First-principles data

| formula | symmetry | case | functional | remark | highest optical phonon frequency at Γ [cm^-1] | measured |
|---|---|---|---|---|---|---|
| L12 VPd3 | - | - | SevenNet-l3i5 (machine-learned potential) | not the ground state; without LO-TO splitting | 228 | - |
| AgPd6AuSn4 | P-3m1, No. 164 | - | PET-MAD-S 1.6 (machine-learned potential) | without LO-TO splitting | 171 | - |
| ordered In0.5Ga0.5As | R3m, No. 160 | on the lattice of InGaSb2 | CHGNet 0.3.0 (machine-learned potential) | without LO-TO splitting | 161 | - |
| CuInW2O8 | P2, No. 3 | - | PET-OMAD-S+D3(BJ) (machine-learned potential) | without LO-TO splitting | 851 | - |
| CsPbClBr2 | P4/mmm, No. 123 | - | PBE+D3(BJ) | without LO-TO splitting | 159 | - |
| EuCa | P4/mmm, No. 123 | - | SevenNet-0 (machine-learned potential) | not the ground state; without LO-TO splitting | 112 | - |
| TiPdSi2 | Pmc2_1, No. 26 | - | PET-MAD-S 1.6 (machine-learned potential) | without LO-TO splitting | 444 | - |
| ordered Cd0.5Hg0.5S | P3m1, No. 156 | +0.75% biaxial strain in the (0001) plane | DFT-PBEsol | without LO-TO splitting | 287 | - |
| monoclinic indium monoselenide | - | - | r²SCAN+D3(BJ) | without LO-TO splitting | 222 | InSe (gamma (layered), R3m): highest zone-centre phonon 227 cm⁻¹ (Raman) |
| AlBN2 | P-4m2 | -1% biaxial strain in the (110) plane | DFT-PBEsol | without LO-TO splitting | 947 | - |
| calcium fluoride | Fm-3m, No. 225 | - | DFT (LDA) | without LO-TO splitting | 339 | highest zone-centre phonon 323 cm⁻¹ (fluorite, single crystal, 300 K, Raman spectroscopy) |
| ordered CoGe0.25Si0.75 | R3, No. 146 | - | GFN1-xTB (tight binding) | without LO-TO splitting | 410 | - |
| CrAl2B6 | R-3m, No. 166 | - | MACE-MPA-0 (machine-learned potential) | without LO-TO splitting | 856 | - |
| ordered Sn0.5Si0.5C | P3m1, No. 156 | -2.25% biaxial strain in the (0001) plane, other dimensions held | MACE-MPA-0 (machine-learned potential) | without LO-TO splitting | 743 | - |
| Pb4Sn3Te7 | C2/m, No. 12 | - | MACE-MPA-0 (machine-learned potential) | without LO-TO splitting | 125 | - |
| fluorite-type PtGa2 | - | - | DFT-PBE | without LO-TO splitting | 162 | - |